Formula & Symmetry & System & expt. & Theory & Remark & Result \\
\hline
CoSbS3 & C2/m & sheet, 2 layers & - & r²SCAN & doubtful: the gap is so narrow that the bands may be crossed or inverted & calculated smallest direct gap 0.036 eV \\
Hf$_{2}$ZrSnS$_{8}$ & Pm, No. 6 & two-dimensional structure, 1 ML & - & r²SCAN+rVV10 & - & calculated smallest direct gap 1.773 eV \\
TeAsCl & P3m1, No. 156 & two-dimensional structure, 1 ML & - & HSE06+D3(BJ) & - & calculated smallest direct gap 2.714 eV; hole mass (harmonic mean over directions) 0.815 m_e \\
Mg2SSe & Pmmn & (100) surface, 7.5 Å film & - & LDA & - & calculated smallest direct gap 1.357 eV \\
ScInZnSe$_{3}$ & Cmcm, No. 63 & - & - & vdW-DF & - & calculated smallest direct gap 1.398 eV \\
CaO (quicklime) & P6$_{3}$/mmc, No. 194 & (10-11) face, t$_{film}$ = 8.3 Å & bulk CaO (Fm-3m): smallest direct gap 7.08 eV (assigned to Γ though others put the least direct gap at X, at an unstated temperature) & HSE & - & calculated smallest direct gap 3.606 eV \\
SrCa$_{2}$O$_{3}$ & P-3m1, No. 164 & (10-10) face, t$_{film}$ = 6.0 Å & - & TPSS & - & calculated smallest direct gap 0.734 eV \\
Ag$_{2}$PdF$_{4}$ & - & (010)-cut slab, slab thickness of about 9 Å, surface indexed in the ordered cell & - & HSEsol & - & calculated smallest direct gap 3.221 eV \\
TeSe$_{2}$ & R-3m, No. 166 & two-dimensional structure, number of layers: 3 & - & rVV10 & - & calculated smallest direct gap 0.455 eV \\
Pb$_{3}$Sn$_{3}$SeTe$_{5}$ & P2/m, No. 10 & (110) face, t$_{film}$ = 11.6 Å & - & HSE & - & calculated smallest direct gap 0.631 eV \\
CaZrNi$_{2}$Sb$_{2}$ & R3m, No. 160 & (11-20) face, t$_{film}$ = 8.7 Å & - & HSE & - & calculated smallest direct gap 0.754 eV \\
B$_{5}$PAs$_{3}$Sb & R3m, No. 160 & - & - & HSE & - & calculated smallest direct gap 2.306 eV \\
BeZn$_{4}$S$_{3}$Te$_{2}$ & R3m, No. 160 & (11-20) face, t$_{film}$ = 5.9 Å & - & HSE & - & calculated smallest direct gap 2.564 eV \\
CdHg3ZnSe5 & Imm2 & (100) surface, 8.5 Å film & - & HSE & - & calculated smallest direct gap 1.577 eV \\
Fr$_{2}$Zn$_{2}$Te$_{3}$ & C2/m, No. 12 & (010) face, t$_{film}$ = 6.7 Å & - & HSE12s & doubtful: the cell's symmetry or starting geometry may have kept it from a lower structure & calculated smallest direct gap 2.133 eV \\
TaRuFeAl & F-43m & - & - & LDA & doubtful: the gap is so narrow that the bands may be crossed or inverted & calculated smallest direct gap 0.216 eV \\
RbBrF$_{2}$ & R-3m, No. 166 & - & - & HSE & - & calculated smallest direct gap 4.698 eV \\
W$_{2}$Mo$_{3}$S$_{2}$Se$_{8}$ & Cm, No. 8 & - & - & HSE12s & doubtful: the k-points may have missed a band edge, or a crossing of bands & calculated smallest direct gap 1.971 eV \\
RbK3Na2As2 & P3m1 & (11-20) surface, 8.0 Å film & - & HSE & - & calculated smallest direct gap 0.317 eV \\
AgCl (silver(I) chloride) & R3m, No. 160 & - & AgCl (Fm-3m): smallest direct gap 5.1 eV (roughly, at an unstated temperature, from the absorption edge) & HSE & - & calculated smallest direct gap 2.643 eV \\
YbCeSe$_{3}$ & Cmcm, No. 63 & (110) face, t$_{film}$ = 3.8 Å & - & r²SCAN & 4f levels left out & calculated smallest direct gap 0.608 eV \\
orthorhombic ZnSnN2 & Pna21 & (010) surface, 10.1 Å film & - & LAK & - & calculated smallest direct gap 0.864 eV \\
K2MgGeS4 & C2 & (100) surface, 3.5 Å film & - & GW (G0W0 from PBE) & - & calculated smallest direct gap 4.812 eV \\
CaAuP & P6$_{3}$/mmc, No. 194 & (11-20) face, t$_{film}$ = 6.3 Å & - & HSE & - & calculated smallest direct gap 0.724 eV \\
CsSrBiBr6 & P312 & (11-20) surface, 7.6 Å film & - & HISS & - & calculated smallest direct gap 4.693 eV \\
InGaSSe & Pmn2$_{1}$, No. 31 & (110) face, t$_{film}$ = 11.8 Å & - & HSE & doubtful: the cells may differ in a second way, such as a distortion that only some of them made, so their differences needn't come from the stated change & calculated smallest direct gap 2.500 eV \\
Sc$_{4}$GeO$_{8}$ & C2/m, No. 12 & - & - & GGA-PBEsol & - & calculated smallest direct gap 3.602 eV \\
Rb$_{2}$Cd$_{2}$OSe$_{2}$ & C2/m, No. 12 & (010) face, t$_{film}$ = 8.5 Å & - & HSE & - & calculated smallest direct gap 2.382 eV \\
BiSF & P3m1 & sheet, 3 layers & - & HSE06+D3 & - & calculated smallest direct gap 1.261 eV \\
Cd$_{2}$In$_{2}$O$_{5}$ & R3m, No. 160 & (11-20) face, t$_{film}$ = 7.1 Å & - & HSE & - & calculated smallest direct gap 1.931 eV \\
CdZn$_{4}$Se$_{2}$Te$_{3}$ & R3m, No. 160 & (11-20) face, t$_{film}$ = 6.3 Å & - & r²SCAN & - & calculated smallest direct gap 2.182 eV \\
Ba$_{2}$Se$_{3}$ & Cmc2$_{1}$, No. 36 & - & - & HSE12 & - & calculated smallest direct gap 2.024 eV \\